Simulation summary

ScGaAl2N4 in No. 111 (+3.6% (001) biaxial strain) was studied in DFT (PBEsol), where its elastic constant C33 equals 176.1 GPa, its elastic constant C44 equals 116.3 GPa, its energy relative to the unstrained cell equals 15.86 meV/atom, its mean in-plane stress, positive in tension equals 5.769 GPa, its Poisson's ratio (Hill average) equals 0.309 and its longitudinal speed of sound in a polycrystal equals 8.106 km/s.

Within DFT (PBEsol), LiPN2 in I-42d (at 5 GPa) is found to have a lattice constant a of 4.476 Å, a lattice constant c of 7.183 Å, a density of 3.043 g/cm³, a mean distance to the nearest neighbour of 1.737 Å, a shortest distance from P to its first shell of neighbours of 1.635 Å and a longest distance from P to its first shell of neighbours of 1.635 Å. When LiPN2 (I-42d) at ambient pressure is measured, a = 4.575, c = 7.118 Å.

hexagonal close-packed Y was studied in DFT (PBEsol), where its resistivity at 300 K equals 51.2 μΩ cm. In experiments on it, the resistivity is 59.6 μΩ cm (hcp, 298 K).

Within DFT (PBE), Mg3PbSe4 in No. 221 is found to have a density of states within about 0.4 eV of the Fermi level of 0.044 states/eV per atom.

Within DFT (PBEsol), HfSiC2 in No. 160 (remark: without LO-TO splitting) is found to have a highest zone-center phonon of 782 cm-1.

Within GW (G0W0@PBEsol), MgGeN2 in No. 156 is found to have a theoretical smallest direct gap of 1.304 eV. Experimentally, MgGeN2 (Pna21) has a band gap of 4.28 eV (film, optical transmittance).

W7Ti in No. 200 was studied in DFT (PBE), where its volume equals 16.4 Å³/atom.

Within PET-OMAD-S (machine-learned potential), InAl2P2As in No. 119 (+1.5% (001) biaxial strain) is found to have a volume of 23.1 Å³/atom.

Within DFT (PBEsol), Ti4CN3 in No. 123 is found to have a volume of 9.4 Å³/atom.

Within GFN1-xTB (tight binding), cubic BP (10 GPa) is found to have a volume of 11.3 Å³/atom. As measured, BP (F-43m) at ambient pressure has a volume of 11.68 Å³/atom (diffraction).

phi-AgIn2 in No. 140 (1 GPa) was studied in DFT (PBE), where its density of states within about 0.2 eV of the Fermi level equals 0.409 states/eV per atom.

B1 ZrC was studied in DFT-LDA, where its density of states within about 0.4 eV of the Fermi level equals 0.161 states/eV per atom.

D022 TiAl3 in No. 139 (+2% uniaxial deformation along [110], cell otherwise fixed) was studied in DFT (PBEsol), where its density of states within about 0.2 eV of the Fermi level equals 0.461 states/eV per atom, its mean Fermi velocity equals 4.426 10⁵ m/s, its Drude plasma energy (mean over directions) equals 4.176 eV, its resistivity times mean free path, ρλ (mean over directions) equals 14.35 10⁻¹⁶ Ω m², its energy relative to the unstrained cell equals 5.098 meV/atom and its uniaxial stress, positive in tension equals 5.141 GPa.

rock salt SrTe was studied in GLLB-SC, where its electron effective mass equals 0.36 m_e.

Within GW (G0W0@PBE), diamond cubic Si in Fd-3m (at 8 GPa) is found to have a theoretical band gap of 0.93 eV. When Si (Fd-3m) at ambient pressure is measured, the band gap is 1.11 eV (300 K).

Within DFT (PBEsol), Cs4HF3 in No. 221 is found to have a hole mass (harmonic mean over directions) of 0.523 m_e, a shear modulus (Hill average) of 10.27 GPa, a Young's modulus (Hill average) of 26.53 GPa, a highest zone-centre vibration of the computed cell of 527.7 cm⁻¹, an energy of mixing from CsF and CsH in the Fm-3m structure of 3.578 meV/atom and a Poisson's ratio (Hill average) of 0.292.